Within DFT (r2SCAN), AsCuO4Pb (P-1, triclinic) ((001) in-plane biaxial strain of +1.5%, no out-of-plane cell relaxation) is found to have an average nearest-neighbour interatomic distance of 1.811 angstrom, a shortest As–X distance (X in the first shell) of 1.687 angstrom and a maximum distance from As to its first-shell neighbors of 1.711 angstrom.
MoHgInF6 (P312) (on the lattice of MoZnInF6) was studied in HISS, where its theoretical E_g equals 2.56 eV.
Within PET-OMat-S (machine-learned potential), CaLa2Zn (P4/mmm, tetragonal) ((100)-plane biaxial strain: +0.8%) is found to have a lowest zone-center optical phonon frequency (negative if imaginary) of 71.10 cm^-1.
In4N2PAs (Pm) was studied in DFT (PBEsol), where its theoretical E_g equals 0.00 eV.
Within DFT (r2SCAN), B2Ba3O12Ti3 (P-62m, hexagonal) is found to have an average high-frequency dielectric constant of 4.589, a directionally averaged long-wavelength refractive index of 2.142 and a birefringence n_∥ − n_⊥ relative to the optic axis of 0.177.
Al6YZr (P-6m2, hexagonal) was studied in DFT (r2SCAN), where its average DOS within approximately ±0.2 eV of the Fermi level equals 0.188 states/eV per atom.
Al3BN2P2 (P-4m2) (+2.4% biaxial strain in the (001) plane) was studied in HISS, where its lowest zone-center optical phonon frequency (negative if imaginary) equals 198.9 cm^-1.
LiICl2 (P63/mmc) was studied in PET-OMAD-S+D3(BJ) (machine-learned potential) (remark: doubtful: the cell is unstable against strain in DFT), where its C44 equals 1.49 GPa and its polycrystalline Poisson's ratio ν (Hill average) equals 0.380.
Within DFT-LDA, SSe5Zn6 (P31m, trigonal) is found to have an electron band mass of 0.10 m_e.
GaLaNi (C2/m, monoclinic) was studied in DFT (PBEsol), where its longitudinal sound speed in the polycrystalline material equals 3.672 km s⁻¹, its polycrystalline shear wave velocity equals 1.585 km s⁻¹ and its Θ_D (elastic) equals 198.0 K.
Within r2SCAN+SOC, LaMgSn (P6_3/mmc, hexagonal) is found to have an E_f of -0.67 eV atom⁻¹.
Within DFT-LDA, HgKPSr (F-43m, cubic) is found to have an electron band mass of 0.19 m_e.
Mg3S5Se2Zn4 (R3m, rhombohedral) was studied in DFT (r2SCAN), where its E_f equals -1.19 eV atom⁻¹.
Within optB86b-vdW, NiSe (R-3m, rhombohedral) is found to have a volume per atom of 17.7 A^3/atom. Experimentally, NiSe (P63/mmc) has a volume of 15.51 Å³/atom (diffraction).
GaAlB2P4 (Amm2) (-1% biaxial strain in the (001) plane) was studied in DFT (PBEsol) (remark: without LO-TO splitting), where its highest optical phonon frequency at Γ equals 680 cm^-1.
Within DFT (r2SCAN), Ba2Cu3O6Sr (C2/m, monoclinic) ((100)-plane biaxial strain: +0.8%) is found to have a maximum distance from O to its first-shell neighbors of 1.989 angstrom and an out-of-plane strain ε_⊥ for the (100) orientation of -0.588 %.